First-principles data

DFT (r2SCAN) predicts that a (001)-oriented cobalt(II) tellurite surface (space group Pnma) (5.3 Å thick film) (remark: not the ground state) has a magnetic moment per atom of 0.6 Bohr magnetons per atom.

DFT (PBEsol) predicts that the point defect C_i^0 in ordered NbW0.5Mo0.5 (space group P4/mmm) (32 atoms per supercell) has a DOS near EF (about ±0.4 eV) of 0.603 states/eV per atom.

DFT-LDA predicts that Sc5GeSeS4 (space group C2/m) (remark: doubtful: it includes the strain energy of another functional's geometry) has an E_form of -1.9 eV/atom.

DFT-LDA gives Pb substituting for Sn in Ti5Sn3 (space group P63/mcm) (1 in 12) a DOS near EF (about ±0.4 eV) of 0.981 states/eV per atom.

TPSS gives a (110)-oriented magnesium boronitride surface (space group P4/mmm) (10.9 Å thick film) (remark: doubtful: it includes the strain energy of another functional's geometry) a surface energy σ of 0.7 J m-2.

DFT (r2SCAN) gives a (110)-oriented CaMg4La5 surface (space group P4/mmm) (11.1 Å thick film) a surface energy σ of 0.8 J m-2.

hybrid DFT (HSE06) gives a (11-20)-oriented MgYRh4Sb2 surface (space group R-3m) (4.4 Å thick film) a calculated electronic band gap of 0.0 eV.

r2SCAN+D4 gives As substituting for S (next to 3 Cd and 1 Mg) in MgCdSSe (space group P3m1) (1 in 8) (remark: doubtful: the moment doesn't fit the electron count, so bands are partly filled on this k-mesh) a total spin magnetic moment of the cell of 0.778 Bohr magnetons and a largest local magnetic moment (spin contribution) of 0.294 Bohr magnetons.

r2SCAN+D3(BJ) gives a (001)-oriented Nb3Ga2C surface (space group P4132) (8.8 Å thick film) a surface energy σ of 3.0 J m-2.

LAK gives the point defect Cr_Si^0 in Nb2Cr3Si (space group R-3m) (supercell size: 24 atoms, reference: pure elements) (remark: doubtful: it includes the strain energy of another functional's geometry) an E_f of 2.8 eV.

r2SCAN+D3(BJ) gives the point defect Al_Ga (site 3 of 4) in ordered GaSe0.25S0.75 (space group P-6m2) (sublattice concentration 1/32) an a-axis lattice constant of 3.624 angstrom, a c of 31.38 angstrom, an average distance from the dopant site to its 4 nearest neighbors of 2.343 angstrom and a lattice volume change on a per-atom basis of 0.041 %.

DFT (PBEsol) predicts that a (100)-oriented TbIrSi3 surface (space group I4mm) (8.3 Å thick film) has a magnetic moment per atom of 1.2 Bohr magnetons per atom.

PBEsol+SOC predicts that V substituting for Mg in MgGeP2 (space group I-42d) (1 in 8) has a total spin magnetic moment of the cell of 2.999 Bohr magnetons, a largest local magnetic moment (spin contribution) of 2.182 Bohr magnetons and a maximum on-site orbital magnetic moment (absolute value) of 0.050 Bohr magnetons.

DFT (r2SCAN) gives the point defect Zn_Ga (next to 4 Cu, 4 Ga and 2 Pd) in Pd2Cu3Ga8 (space group Cmmm) (sublattice concentration 1/16) a DOS near EF (about ±0.4 eV) of 0.295 states/eV per atom.

DFT (r2SCAN) predicts that a thin (110)-oriented layer of VIrCuGa (thickness: approx. 10 Å) has a calculated electronic band gap of 0.0 eV.

hybrid DFT (HSE06) gives the (100) surface of TlHF2 (space group I4/mcm) (5.9 Å film) a calculated electronic band gap of 5.0 eV.

EAM (force field) gives CoNi2Al2 (space group R-3m) a lowest ω_opt(Γ) (< 0 if imaginary) of 103.6 cm⁻¹.

hybrid DFT (HSE06) predicts that a (110)-oriented Y8IrZn2 surface (space group C2/m) (4.8 Å thick film) has an E_vac − EF of 2.9 eV.

DFT (r2SCAN) gives FrRb4H5 (space group Immm) an average electron effective mass of 0.56 m_e.

DFT (PBEsol) gives a neutral Pd-on-Hf antisite (site 1 of 3) in Hf5Co4Pd (space group P4/mmm) (40-atom cell) a DOS near EF (about ±0.4 eV) of 0.909 states/eV per atom, a DOS spin polarization near EF of -1.13 % and a largest local magnetic moment (spin contribution) of 0.375 Bohr magnetons.

DFT (r2SCAN) gives the point defect Ga_Al (next to 4 Rh and 4 Ru) in RuRhCoAl3 (space group P4mm) (sublattice concentration 1/12) an a-axis lattice constant of 2.940 angstrom, a c of 8.775 angstrom, an average distance from the dopant site to its 8 nearest neighbors of 2.573 angstrom and a lattice volume change on a per-atom basis of 0.168 %.

PET-OMat-S (machine-learned potential) gives Hf3ZrZn2In5 (space group Pm) a transverse wave speed cT in a polycrystalline solid of 2.249 km s⁻¹ and a θD from elastic constants of 270.4 K.

TASK gives the (110) surface of NiAlP (space group F-43m) (15.4 Å film) a DOS near EF (about ±0.2 eV) of 0.127 states/eV per atom.

optB86b-vdW predicts that Fe3IrSi4 (space group R3) has a DOS near EF (about ±0.4 eV) of 0.752 states/eV per atom, a DOS spin polarization near EF of 4.23 % and a largest local magnetic moment (spin contribution) of 0.413 Bohr magnetons.

hybrid DFT (HSE06) gives a (110)-oriented TiNb2Ru3 surface (space group P4/mmm) (8.6 Å thick film) an E_vac − EF of 4.5 eV.

DFT (PBEsol) predicts that a (100)-oriented CaCuPtGe2 surface (space group I-4m2) (4.2 Å thick film) has a calculated electronic band gap of 0.0 eV.

DFT-LDA gives a (110)-oriented lithium aluminum diselenide surface (space group I-42d) (4.1 Å thick film) an E_vac − E_VBM of 6.4 eV.

hybrid DFT (HSE06) gives the (110) surface of In2V2O7 (space group C2/m) (10.3 Å film) an E_vac − E_VBM of 6.0 eV.

HSE12s gives a (100)-oriented ZrTaCoSi2 surface (space group I-4m2) (5.7 Å thick film) a magnetic moment per atom of 0.1 Bohr magnetons per atom.

DFT (r2SCAN) predicts that a neutral Ni vacancy (next to 4 Fe and 8 Ni) in FeCoPtNi5 (space group P4/mmm) (32-atom cell) has a DOS near EF (about ±0.4 eV) of 0.825 states/eV per atom, a DOS spin polarization near EF of -64.68 %, a total spin magnetic moment of the cell of 34.9 Bohr magnetons and a largest local magnetic moment (spin contribution) of 3.108 Bohr magnetons.

r2SCAN+rVV10 gives the point defect Vac_Zr^0 in a sheet of ZrVTe4 (36 atoms per supercell) an E_vac − EF of 5.3 eV.

DD-RSH-CAM predicts that the point defect Cd_Cu in Cu2ZnI4 (space group I-42m) (sublattice concentration 1/10) has a calculated widest band gap in the vicinity of the Fermi level of 2.259 eV, a calculated HOMO-LUMO energy gap ΔEHL of 1.227 eV, a total spin magnetic moment of the cell of 1 Bohr magnetons and a largest local magnetic moment (spin contribution) of 0.385 Bohr magnetons. Experiment gives Cu2ZnI4 (I-42m) a band gap of 3.1 eV (film, optical absorption).